| Formula | Symmetry | System | Functional | Remark | Result | experimental value |
|---|---|---|---|---|---|---|
| Al2CS | R3m | - | GGA-PBEsol | - | electron effective mass 0.32 m_e | - |
| TiV2WN4 | Pmm2 | - | GGA-PBE | - | average volume per atom 9.3 Å^3/atom | - |
| WMoO6 | Cmcm | under biaxial strain of -1.5% in the (001) plane | GGA-PBEsol | doubtful | mean distance to the closest neighbouring atom 1.798 angstrom; distance from molybdenum to the closest atom in its first coordination shell 1.716 angstrom | - |
| Co4HfNbSi4 | Cmmm | under biaxial strain of +2.4% in the (010) plane | r²SCAN | - | average volume per atom 13.3 Å^3/atom | - |
| MnSb | P63/mmc | started as wurtzite | SevenNet-l3i5 (machine-learned potential) | - | average volume per atom 26.6 Å^3/atom | volume 21.26 Å³/atom (diffraction) |
| Hf2TiVO8 | P2 | +2.4% [010] uniaxial strain | GGA-PBEsol | doubtful | DOS within ~0.4 eV of EF 0.277 states/eV per atom; spin polarization P close to the Fermi level 97.23 % | - |
| SrCaRu2O6 | I-42m | - | GGA-PBEsol | - | DOS within ~0.2 eV of EF 0.541 states/eV per atom; spin polarization P close to the Fermi level -31.05 %; highest spin magnetic moment among all atomic sites 1.249 μ_B | - |
| AgO2 | Fd-3m | cell parameters taken from CuO2 | GGA-PBEsol | doubtful | DOS within ~0.4 eV of EF 1.021 states/eV per atom | - |
| MoOS | F-43m | +5.4% [001]/[110] shear strain | SCAN | - | highest spin magnetic moment among all atomic sites 1.774 μ_B | - |
| ZnGeN2 | P3m1 | - | GGA-PBE | - | formation energy 0.01 eV per atom | - |
| InAl3O6 | R-3 | - | GGA-PBEsol | - | compression modulus 171 GPa | - |
| WMoSe4 | P-6m2 | - | LDA | without LO-TO splitting | top zone-centre optical mode 356 cm-1 | - |
| Ga2GeSiO7 | Cm | - | GGA-PBEsol | - | calculated density 4.822 g/cm^3; mean distance to the closest neighbouring atom 1.722 angstrom; a-axis length 6.391 angstrom; b-axis length 8.084 angstrom; cell parameter along the c axis 4.930 angstrom; conventional unit cell angle β 107.8 deg | - |
| CoPdNi2Ge4 | Pm | - | GGA-PBEsol | - | DOS within ~0.2 eV of EF 0.325 states/eV per atom | - |
| luzonite Ga3AlAs4 | - | 4 GPa | r²SCAN | without LO-TO splitting | top zone-centre optical mode 383 cm-1 | - |
| CrNbS4 | P-6m2 | +1% biaxial strain in the (0001) plane, other dimensions held | revTPSS | doubtful | DOS within ~0.2 eV of EF 0.515 states/eV per atom | - |
| MoNiSi4 | R-3m | - | GGA-PBEsol | doubtful | DOS within ~0.2 eV of EF 0.254 states/eV per atom | - |
| B1 AlN | - | under biaxial strain of -2% in the (001) plane | GGA-PBEsol | - | lowest zone-centre optic mode frequency (negative when imaginary) 411.9 cm-1 | - |
| MgHgSeTe | R3m | -4.5% [1-100] uniaxial strain | r²SCAN | without LO-TO splitting | top zone-centre optical mode 256 cm-1 | - |
| cubic SrTiO3 | Pm-3m | - | MACE-MPA-0 (machine-learned potential) | - | lowest zone-centre optic mode frequency (negative when imaginary) -123.3 cm-1 | - |
| V3AlC2 | P63/mmc | - | MACE-MPA-0 (machine-learned potential) | - | average volume per atom 10.9 Å^3/atom | - |
| BaPbZr2O6 | Amm2 | - | GGA-PBEsol | - | a-axis length 8.317 angstrom; b-axis length 5.881 angstrom; cell parameter along the c axis 5.952 angstrom; calculated density 7.106 g/cm^3; mean distance to the closest neighbouring atom 2.161 angstrom; distance from oxygen to the closest atom in its first coordination shell 2.040 angstrom | - |
| Pt5CdAs | P4/mmm | - | GGA-PBE | - | calculated density 16.44 g/cm^3; mean distance to the closest neighbouring atom 2.629 angstrom; a-axis length 4.015 angstrom; cell parameter along the c axis 7.286 angstrom; mean distance between the cadmium site and the 12 closest atoms 2.874 angstrom | - |
| Li2Mn3GaO8 | R-3m | 8 GPa | r²SCAN | - | volume strain εV -4.681 % | - |